DFT results

- monoclinic Li2WO4·H2O [P2_1]: an optimally tuned hybrid (PBE-based, with a spin-orbit correction) theoretical energy difference ΔE_g between the smallest direct and fundamental band gaps using the optimally tuned (OT) hybrid 0.07 eV
- rhombohedral CaEuO2 [R-3m]: r²SCAN+U divalent-to-trivalent valence transition energy 1.02 eV per ion, volume contraction on going from the divalent to the trivalent state 6.3 %
- K3CuAg2P2 [C2/m]: HSE E_form -0.38 eV per atom
- defect pyrochlore RbNiCrF6 [Imma]: r²SCAN D_calc 3.90 g/cc, signed distance to the hull of all other phases (positive above) -11 meV atom⁻¹, E_coh 4.43 eV per atom
- orthorhombic Mn2FeAsO8 [Immm]: r²SCAN+U net magnetic moment μ 0.00 μB per atom
- orthorhombic Sr4Fe4O11 [Pmmm]: r²SCAN net magnetic moment μ 0.00 μB per atom
- B2 HfPd: r²SCAN E_form -0.60 eV per atom [experiment: HfPd (Cmcm): formation enthalpy = -134.8 kJ/mol (high-temperature mixing calorimetry at 1400 K)]
- Co3Fe4AlO12 [R3c]: r²SCAN+U highest magnetic moment on any atom 3.90 Bohr magnetons, magnetization 0.00 T, E(lowest non-FM order) − E(FM) -134 meV per magnetic atom
- GdY2H4 [P3m1]: r²SCAN highest magnetic moment on any atom 7.03 Bohr magnetons, magnetization 0.90 T, magnitude of the spin polarisation P at the Fermi energy 36 %, E(lowest non-FM order) − E(FM) 32 meV per magnetic atom
- Ruddlesden–Popper antiperovskite Li7O2Br3: HSE theoretical E_g 5.93 eV
- Mn2FeZn [Cmmm]: r²SCAN E_form 0.03 eV per atom
- orthorhombic Rb2MnTe2 [Ibam]: HSE theoretical E_g 3.15 eV
- rhombohedral YMo3O6 [R3]: r²SCAN+U E_form -2.40 eV per atom
- cubic ScAuGe [F-43m]: r²SCAN D_calc 8.62 g/cc, signed distance to the hull of all other phases (positive above) 11 meV atom⁻¹, E_coh 4.55 eV per atom
- orthorhombic Cs2Te [Pnma]: HSE theoretical E_g 2.65 eV [experiment: band gap = 3.3 eV]
- tetragonal Pb5Bi2O8 [P4mm]: r²SCAN+rVV10 D_calc 8.36 g/cc, E_coh 4.11 eV per atom